{"compound": "Bi4S3Te3", "system": "sheet", "method": "PBEsol", "ionization potential [eV]": 5.5}
{"compound": "Laves phase Bi2Cs", "method": "LDA", "remark": "doubtful", "average DOS within approximately ±0.2 eV of the Fermi level [states/eV per atom]": 0.719}
{"compound": "Sr2ZrRuO6", "space_group": "P4/mmm", "system": "started as P4mm", "method": "HSE06", "net spin moment [μB/atom]": 0.2}
{"compound": "tetragonal Ge", "space_group": "P4_32_12", "method": "PBEsol", "calculated E_gap [eV]": 0.2}
{"compound": "monoclinic ordered AlP0.25As0.75", "space_group": "Cm", "method": "SevenNet-l3i5 (machine-learned potential)", "ΔEf [eV atom⁻¹]": -0.5}
{"compound": "orthorhombic MnTe", "space_group": "Cmc2_1", "system": "ε_[010] = -0.75%, uniaxial", "method": "vdW-DF2", "net spin moment [μB/atom]": 0.0}
{"compound": "trigonal CdSe", "space_group": "P3_121", "method": "PBEsol", "cell volume per atom [A^3/atom]": 24, "observed": "CdSe (P63mc): volume = 28.05 Å³/atom (diffraction)"}
{"compound": "rhombohedral GeO3Sr", "space_group": "R32", "system": "external pressure of 5 GPa", "method": "PBE", "cell volume per atom [A^3/atom]": 13, "observed": "GeO3Sr (C2/c) at ambient pressure: volume = 15.91 Å³/atom (293 K, diffraction)"}
{"compound": "trigonal C3Ge4Sn", "space_group": "P3m1", "method": "GFN1-xTB (tight binding)", "lowest Γ-point phonon frequency excluding acoustic modes (imaginary reported as negative) [cm^-1]": 33.13}
{"compound": "cubic Fe3NRh", "space_group": "Pm-3m", "system": "ε_biax = -1.6% in the (111) plane", "method": "r²SCAN", "average DOS within approximately ±0.2 eV of the Fermi level [states/eV per atom]": 0.521, "spin polarization P close to the Fermi level [%]": -73.41, "maximum spin magnetic moment on a single atom [Bohr magnetons]": 2.927}
{"compound": "monoclinic ordered PbGeSe1.5Te1.5", "space_group": "Cm", "system": "ε_[010] = +4.5%, uniaxial", "method": "PBE", "average DOS within approximately ±0.2 eV of the Fermi level [states/eV per atom]": 0.492}
{"compound": "tetragonal ordered Hf0.5Zr0.5TaS4", "space_group": "P422", "method": "PBEsol", "ΔEf [eV atom⁻¹]": -1.0}
{"compound": "tetragonal O6Pb2SnZr", "space_group": "I4mm", "system": "(001) plane strained biaxially by +1%, remaining dimensions unchanged", "method": "LDA", "energy relative to the unstrained structure [meV/atom]": 2.956, "average in-plane stress (tensile positive) [GPa]": 3.440}
{"compound": "ZrTaCo6Al4", "space_group": "Pmm2", "method": "PET-OMat-S (machine-learned potential)", "ΔEf [eV atom⁻¹]": -0.5}
{"compound": "hexagonal Al2Se3", "space_group": "P6_1", "method": "PBE", "cell volume per atom [A^3/atom]": 26, "observed": "Al2Se3 (Cc): volume = 24.63 Å³/atom (diffraction)"}
{"compound": "WC-type NNb", "space_group": "P-6m2", "method": "PBEsol", "average DOS within approximately ±0.2 eV of the Fermi level [states/eV per atom]": 0.120, "relative energy (rocksalt phase = 0) [meV/atom]": -179.4}
{"compound": "rutile O2V", "system": "ε_biax = +1.5% in the (110) plane", "method": "PBEsol", "average DOS within approximately ±0.2 eV of the Fermi level [states/eV per atom]": 0.524, "spin polarization P close to the Fermi level [%]": 92.34, "maximum spin magnetic moment on a single atom [Bohr magnetons]": 1.057, "energy relative to the unstrained structure [meV/atom]": 7.594, "average in-plane stress (tensile positive) [GPa]": 8.603}
{"compound": "tetragonal CO4Ti", "space_group": "I4_1/amd", "method": "PBE", "ΔEf [eV atom⁻¹]": -2.0}
{"compound": "hexagonal MoReS2Se2", "space_group": "P-6m2", "system": "ε_biax = -1.6% in the (0001) plane", "method": "r²SCAN", "calculated E_gap [eV]": 0.0}
{"compound": "GaN", "system": "external pressure of 12 GPa", "method": "GW (G0W0@PBE)", "calculated E_gap [eV]": 3.4, "observed": "GaN (2H, P63mc) at ambient pressure: band gap = 3.4 eV"}
{"compound": "tetragonal ordered Ta0.5Nb0.5Se4", "space_group": "P422", "system": "ε_biax = +1.6% in the (001) plane", "method": "PET-OMAD-S (machine-learned potential)", "cell volume per atom [A^3/atom]": 23}
{"compound": "tetragonal AuBr6Cs2P", "space_group": "P4/mmm", "method": "r²SCAN", "cell volume per atom [A^3/atom]": 32}
{"compound": "pseudocubic CdIn2Se4", "system": "ε_[100] = -1.2%, uniaxial", "method": "PBEsol", "remark": "doubtful", "direction-averaged optical dielectric constant": 8.166, "orientationally averaged refractive index in the long-wavelength limit": 2.857}
{"compound": "Sb3ScSeTe5", "system": "2D sheet", "method": "HSEsol", "calculated Eg (direct) [eV]": 1.517}